{"formula": "TlGaSeTe", "sg": "P4mm", "xc": "DFT (PBEsol)", "density of states within about 0.2 eV of the Fermi level [states/eV per atom]": 0.410, "mean Fermi velocity [10⁵ m/s]": 6.477}
{"formula": "HfCrCN", "sg": "P3m1", "xc": "MACE-MPA-0 (machine-learned potential)", "formation energy [eV/atom]": -0.43}
{"formula": "AgAuB2C2", "sg": "P-3m1", "xc": "rev-vdW-DF2", "density [g/cm³]": 8.644, "mean distance to the nearest neighbour [Å]": 1.970, "lattice constant a [Å]": 2.757, "lattice constant c [Å]": 10.23, "mean distance from the Ag site to its 12 nearest neighbours [Å]": 2.706}
{"formula": "RuNiCu2", "sg": "Cm", "xc": "DFT (LDA)", "remark": "doubtful: it includes the strain energy of another functional's geometry", "formation energy [eV/atom]": 0.24}
{"formula": "orthorhombic Co2Si", "expt.": "formation enthalpy = -0.399 eV/atom (298 K)", "xc": "DFT (r2SCAN)", "remark": "doubtful: it includes the strain energy of another functional's geometry", "formation energy [eV/atom]": -0.33}
{"formula": "KLaO2", "sg": "R-3m", "expt.": "density = 4.68 g/cm³ (α-NaFeO2 type, powder, directly measured, not X-ray density), a = 3.7, c = 18.71 Å (diffraction)", "xc": "DFT (PBEsol)", "density [g/cm³]": 4.788, "mean distance to the nearest neighbour [Å]": 2.543, "lattice constant a [Å]": 3.690, "lattice constant c [Å]": 18.53, "mean distance from the K site to its 6 nearest neighbours [Å]": 2.856}
{"formula": "YNbSe2Te2", "sg": "P-6m2", "xc": "DFT (r2SCAN)", "density of states within about 0.2 eV of the Fermi level [states/eV per atom]": 0.770}
{"formula": "hexagonal Gd2O3", "sg": "P-3m1", "case": "+2% biaxial strain in the (0001) plane, other dimensions held", "xc": "DFT (PBEsol)", "remark": "doubtful", "electron effective mass [m_e]": 2.95}
{"formula": "Ta10Ge3Si3", "sg": "Fmm2", "case": "uniaxial [100] strain of +1%", "xc": "DFT (PBE)", "density of states within about 0.4 eV of the Fermi level [states/eV per atom]": 0.384, "energy relative to the unstrained cell [meV/atom]": 1.337, "uniaxial stress, positive in tension [GPa]": 2.777}
{"formula": "YGaO3", "sg": "P63/mmc", "xc": "TPSS", "remark": "doubtful: it includes the strain energy of another functional's geometry", "formation energy [eV/atom]": -2.80}
{"formula": "Be3Zn3S4Se2", "sg": "Cm", "case": "+1% uniaxial strain along [001]", "xc": "HSE06@PBE", "calculated band gap [eV]": 3.91}
{"formula": "FeS", "sg": "P-62c", "xc": "DFT (LDA)", "magnetic moment [μB/atom]": 0.41}
{"formula": "PtSb4", "sg": "Ccce", "xc": "DFT (PBEsol)", "density of states within about 0.4 eV of the Fermi level [states/eV per atom]": 0.553}
{"formula": "Cs5RbI6", "sg": "P2/m", "xc": "DFT (PBEsol)", "calculated band gap [eV]": 3.45}
{"formula": "Nb5CN4", "sg": "P-6m2", "case": "under 3 GPa", "xc": "DFT (PBE)", "calculated band gap [eV]": 0.00}
{"formula": "ZrNbMoN3", "sg": "P21/m", "case": "uniaxial [001] strain of +2%", "xc": "DFT (PBEsol)", "volume [Å³/atom]": 10.7}